monoclinic GeS2Se2Sn (C2); PBEsol+D3(BJ) (remark: doubtful); mh* (harmonic average over directions): 0.702 m0
SnGeS3 (P21/c), sheet, 2 layers; rev-vdW-DF2; calculated VBM–CBM gap: 1.45 eV [measured: bulk SnGeS3 (P21/c): band gap 2.23 eV]
GeNi2Si, film, in (100) orientation,, around 9 Å in thickness; PBE; E_vac − EF: 4.58 eV
orthorhombic BaN8Si6 (Imm2), C_N center (site 1 of 3), dopant: C, 6.25%; r²SCAN; M_tot per cell: 1 μ_B; max. atomic spin moment ms: 0.334 μ_B
MnAu2 (I4/mmm), (001) surface, 17.2 Å film; PBEsol; specific surface energy: 1.64 J/m^2
Sc4Al3GaO12 (R3); r²SCAN0; calculated VBM–CBM gap: 7.50 eV
GaAl2B3As6 (Cm); HSE06@PBE; calculated VBM–CBM gap: 0.99 eV
rhombohedral Al2SeTe (R3m), freestanding sheet, number of layers: 1; r²SCAN+rVV10 (remark: doubtful); electron affinity: 3.60 eV
monoclinic Ge4STe3 (Cm), Br_S center, 1 in every 4 substituted; r²SCAN; lattice parameter a: 12.07 angstrom; lattice constant b: 8.182 angstrom; unit cell dimension c: 4.372 angstrom; average distance from the dopant site to its 3 nearest neighbors: 2.948 angstrom; relative change in mean atomic volume: 0.939 %
hexagonal C2CrNb (P-6m2); r²SCAN; electronic DOS in a window of about ±0.2 eV centered on the Fermi energy: 0.551 states/eV per atom; ⟨vF⟩: 3.176 10⁵ m/s
trigonal Cu5Zn (P-3m1), (10-10) slab, 8.8 Å thick film; PET-OMat-S (machine-learned potential); specific surface energy: 1.41 J/m^2
orthorhombic Mo5N8Ti3 (Pmm2); r²SCAN+rVV10; electronic DOS in a window of about ±0.4 eV centered on the Fermi energy: 0.304 states/eV per atom
GaSb (P4/mmm), (110) surface, 5.8 Å film; PBEsol+D3(BJ) (remark: doubtful); electronic DOS in a window of about ±0.2 eV centered on the Fermi energy: 0.352 states/eV per atom
orthorhombic titanium aluminide (Pmmm), (110) slab, 4.7 Å thick film; MACE-MPA-0 (machine-learned potential); specific surface energy: 1.26 J/m^2
trigonal Cd3Hg3S3Se2Te (P31m); PBEsol; ρ: 6.582 g cm⁻³; nearest-neighbor distance averaged over all atoms: 2.578 angstrom; lattice parameter a: 7.415 angstrom; unit cell dimension c: 6.997 angstrom; average distance from Te to its 4 nearest neighbors: 2.778 angstrom; average distance from Se to its 4 nearest neighbors: 2.628 angstrom
fluorite-type PtGa2 (Fm-3m), (110) surface, 4.2 Å film; PBE; electronic DOS in a window of about ±0.2 eV centered on the Fermi energy: 0.518 states/eV per atom
orthorhombic Al4AsIn4Sb7 (Fmm2); PET-OMAD-S (machine-learned potential); ΔEf: -0.11 eV atom⁻¹
monoclinic Br3ClCuMg (Cm), freestanding sheet, 2 monolayers; PBE+D3(BJ); cleavage energy Ecl: 0.23 J/m^2
RuNi (R-3m); PBEsol; electronic DOS in a window of about ±0.4 eV centered on the Fermi energy: 1.484 states/eV per atom
monoclinic BiSbTe3 (P2/m); LDA; ΔEf: -0.16 eV atom⁻¹
C49 hafnium disilicide, (001) slab, 3.6 Å thick film; MACE-MPA-0 (machine-learned potential); specific surface energy: 1.64 J/m^2
bcc iron (Im-3m), (110) slab, 5.9 Å thick film; SevenNet-0 (machine-learned potential); specific surface energy: 1.14 J/m^2 [measured: Fe (Im-3m): mean surface energy 1.95 J/m² (in ultra high vacuum or helium)]
C5NbTa4, film, in (100) orientation,, approximately 9 Å thick, {211} in cubic notation; PBE; electronic DOS in a window of about ±0.2 eV centered on the Fermi energy: 0.308 states/eV per atom
famatinite-type AsCu3Se4; PBE; lattice parameter a: 5.636 angstrom; unit cell dimension c: 11.21 angstrom [measured: a = 5.57, c = 10.957 Å (298 K)]